Computed values

PET-OMat-S (machine-learned potential) predicts that HfCoNi4 (F-43m) has a cell volume per atom of 12.4 A^3/atom. DFT (r2SCAN) gives chalcopyrite AgGaTe2 (+0.5% strain applied along the [110] axis) a cell volume per atom of 30.7 A^3/atom. When unstrained AgGaTe2 (I-42d) is measured, the volume is 29.51 Å³/atom (diffraction). DFT (r2SCAN) predicts that ZrCo5Al2 (R-3m) (remark: doubtful) has a cell volume per atom of 12.7 A^3/atom. DFT (r2SCAN) predicts that V4PbSiN2 (P2/m) has a cell volume per atom of 12.7 A^3/atom.